DFT results

monoclinic BiSb$_3$SeTe$_5$ in Cm, 2D form, 2 layers / r2SCAN+rVV10 / E$_{vac}$ − E$_{VBM}$: 4.9 eV
monoclinic LiCuO$_2$(100) in C2/m, 7.5 Å film / WC / E$_{vac}$ − E$_{VBM}$: 5.9 eV
orthorhombic MgCdZnO$_3$(100) in Imm2, 10.0 Å film / HSE06@PBE / E$_{vac}$ − E$_{VBM}$: 6.7 eV
monoclinic ZrS$_2$(001) in P2$_1$/c, 6.2 Å film / GGA-PBEsol / E$_{vac}$ − E$_{VBM}$: 6.4 eV [experiment: ZrS2 (P-3m1): ionisation energy 6.9 eV (single crystal, (001) face, photoemission threshold)]
trigonal CdAs$_2$O$_6$(11$\bar{2}$0) in P$\bar{3}$1m, 7.3 Å film / GGA-PBE / E$_{vac}$ − E$_{VBM}$: 7.6 eV
orthorhombic BaF$_2$(001) in Pnma, 8.0 Å film / HSE03 / E$_{vac}$ − E$_{VBM}$: 8.2 eV
alpha-PbO2-type SnO2 in Pbcn, (001) surface, 7.9 Å film / HSE06@PBE / E$_{vac}$ − E$_{VBM}$: 8.5 eV [experiment: SnO2 (P42/mnm): ionisation energy 7.9 eV]
tetragonal HfSnO$_4$(110) in I4$_1$/amd, 9.6 Å film / r²SCAN / E$_{vac}$ − E$_{VBM}$: 7.5 eV
MgGeN2 in P3m1, (11-20) surface, 9.6 Å film / r²SCAN / E$_{vac}$ − E$_{VBM}$: 5.0 eV
wurtzite ZnO in P63mc, (10-10) surface, 8.5 Å film / PBE+D3 / E$_{vac}$ − E$_{VBM}$: 5.8 eV [experiment: ionisation energy 7.82 eV ((10-10) face)]
SnSi2Ge3 in Imm2, (010) surface, 6.1 Å film, hydrogen-capped / GGA-PBEsol / E$_{vac}$ − E$_{VBM}$: 4.3 eV
trigonal In$_2$PAs(11$\bar{2}$0) in P3m1, 6.3 Å film / HSE06@PBE / E$_{vac}$ − E$_{VBM}$: 5.7 eV